First-principles data

Calculations on Mg2CdGeS4 in Cm (+3% biaxial strain in the (001) plane) with r2SCAN+rVV10 yield a strain energy of 15.29 meV/atom and an avg. in-plane stress (+ = tension) of 4.101 GPa.

Calculations on CO$_2$-III in Cmce (+1.2% uniaxial strain along [100]) with r2SCAN+D3(BJ) yield a volume per atom of 13.7 A^3/atom. As measured, unstrained CO2 (Pa-3) has a volume of 14.82 Å³/atom (150 K, diffraction).

With WC, we obtain for AlAsS$_2$ in P2/c an electronic density of states near the Fermi level (within about 0.2 eV) of 0.160 states/eV per atom.

Calculations on VPt$_7$ in Fm$\bar{3}$m with PBEsol+SOC (remark: doubtful) yield a magnetic moment per atom of 0.14 μB/atom.

With HSE06, we obtain for Cs2AgRhCl6 in Fm-3m a theoretical band gap of 2.33 eV.

With MACE-MPA-0 (machine-learned potential), we obtain for Ca$_2$ZnWO$_6$ in R3 a single-crystal elastic constant C44 of 40.58 GPa, a Poisson's ratio (Voigt–Reuss–Hill average) of 0.316, a polycrystalline longitudinal elastic wave velocity v$_l$ of 5.433 km s⁻¹, a v$_t$ (polycrystal) of 2.817 km s⁻¹ and an elastic Debye temperature θ$_D$ of 404.9 K.

Calculations on Fe$_2$Rh$_3$Pt$_2$Ni in Pmm2 with r2SCAN yield a spin polarization P close to the Fermi level of -20.45 % and a largest local spin magnetic moment μ$_{spin}$ of 3.233 Bohr magnetons.

Calculations on Ti$_2$Pd$_4$Ni$_2$B in I4/mmm with r2SCAN yield an electronic density of states near the Fermi level (within about 0.2 eV) of 1.043 states/eV per atom, a spin polarization P close to the Fermi level of 77.58 % and a largest local spin magnetic moment μ$_{spin}$ of 0.889 Bohr magnetons.

Calculations on Zr$_2$RuNiBi$_2$ in I$\bar{4}$2d with LC-ωPBE yield a theoretical band gap of 4.41 eV.

With LDA, we obtain for TiTaCo$_3$Ir in R3m an electronic density of states near the Fermi level (within about 0.2 eV) of 1.528 states/eV per atom and a largest local spin magnetic moment μ$_{spin}$ of 0.000 Bohr magnetons.

Calculations on PbCo$_2$F$_6$ in P$\bar{3}$1m with r2SCAN yield a magnetic moment per atom of 0.67 μB/atom.

Calculations on La$_3$CuHfSe$_7$ in P6$_3$ with PET-OMat-S (machine-learned potential) yield a lowest zone-centre optic mode frequency (negative when imaginary) of 40.50 cm⁻¹.